Computed values

Al2GaC in P-3m1 / DFT (r2SCAN) / volume 14 Å3/atom
ErCoB4 in Pbam / DFT (r2SCAN) / volume 9 Å3/atom
CdO2 (cadmium peroxide) in Pbca / DFT (r2SCAN) / volume 13 Å3/atom
TiO2 (titanium dioxide) in P-31m / hybrid DFT (HSE06) / volume 10 Å3/atom; vs lab value: TiO2 (P42/mnm): volume = 10.39 Å³/atom (diffraction)
cubic Laves phase Co2Lu / DFT (r2SCAN) / volume 15 Å3/atom; vs lab value: volume = 15.06 Å³/atom (diffraction)
MgNaRbSb in P4/nmm / DFT (r2SCAN) / volume 36 Å3/atom
Mo3C2 in C2/m / DFT (LDA) / volume 11 Å3/atom
Mo5Nb6Hf in P4/mmm / DFT (PBEsol) / volume 17 Å3/atom